Calculated properties

DFT (LDA) predicts that SnCs₂BrCl₃I₂ (space group Fmm2, orthorhombic) has a formation energy from the elements of -1.57 eV atom⁻¹.
MS1 gives BiInCd₂O₆ (space group R3, rhombohedral) a theoretical direct gap Eg,dir of 0.350 eV.
hybrid DFT (HSE06) gives LiNa₃Cl₃Br (space group P4/mmm, tetragonal) (remark: doubtful: it includes the strain energy of another functional's geometry) an alloy formation enthalpy from the Pm-3m parent compounds Li₄Cl₃Br and Na₄Cl₃Br of 20.67 meV/atom.
DFT-PBEsol predicts that HgTi₂I₃Br (space group Cm, monoclinic) (remark: doubtful: the gap is so narrow that the bands may be crossed or inverted) has a theoretical bandgap energy of 0.12 eV.
DFT (r2SCAN) predicts that In₃Sc₄N₇ (space group R3m, rhombohedral) (uniaxial strain ε = -3% along [0001]) has a cell volume per atom of 11.7 Å^3/atom.
DFT (r2SCAN) predicts that ZrHf₂S₆ (space group Cm, monoclinic) has a cell volume per atom of 22.8 Å^3/atom.
DFT (LDA) gives Zn₅CdS₆ (space group P-4m2, tetragonal) a theoretical bandgap energy of 1.58 eV.
DFT-PBEsol predicts that NiScGe (space group P-62m, hexagonal) (remark: without LO-TO splitting) has a highest optical phonon frequency at Γ of 302 cm⁻¹.
DD-RSH-CAM predicts that AlLuY₂S₆ (space group R3, rhombohedral) has a theoretical bandgap energy of 3.57 eV.
r²SCAN+D3(BJ)-ATM predicts that Sn₃GeSi₆ (space group R3m, rhombohedral) (+2.25% shear, axes [0001] and [11-20]) (remark: doubtful: the gap is so narrow that the bands may be crossed or inverted) has a theoretical bandgap energy of 0.06 eV.
hybrid DFT (HSE06) predicts that Cs₂PoBr₆ (space group Fm-3m, cubic) has a theoretical bandgap energy of 3.29 eV.
DFT (LDA) gives GeBi₂S₄ (space group R-3m, rhombohedral) (at 1.5 GPa) a cell volume per atom of 22.2 Å^3/atom.
hybrid DFT (HSE06) predicts that PdMgO₃ (space group P6₃22, hexagonal) has a theoretical bandgap energy of 3.14 eV.
DFT (r2SCAN) gives Ni2PtAu9 (space group C2/m) (remark: doubtful) a cell volume per atom of 16.4 Å^3/atom.
DFT-PBEsol predicts that LiNbO3-type magnesium titanium trioxide (space group R3c, rhombohedral) has a Debye temperature from elastic constants of 712.8 K. In the lab, MgTiO3 (R-3) shows a Debye temperature of 687 K (from elastic constants, from the density and sound velocities measured by Liebermann).
optB86b-vdW gives MoTiHf₂N₄ (space group P2/m, monoclinic) (remark: doubtful: it includes the strain energy of another functional's geometry) a formation energy from the elements of -1.59 eV atom⁻¹.